Crystal; Space group; Case; observed; Method; V/N [Å^3/atom]
IrHf; P4/mmm; -; -; r2SCAN; 17.2
Mo4Ti3; I4/mmm; at a pressure of 10 GPa; -; vdW-DF2; 16.0
molybdic oxide; Cmcm; under uniaxial strain of +1% in the [100] direction; unstrained MoO3 (Pnma): volume 12.69 Å³/atom (diffraction); rev-vdW-DF2; 12.8
PuGe2; C2/c; under uniaxial strain of +1.5% in the [001] direction; unstrained PuGe2 (I41/amd): volume 19.36 Å³/atom (diffraction); MACE-MPA-0 (machine-learned potential); 21.8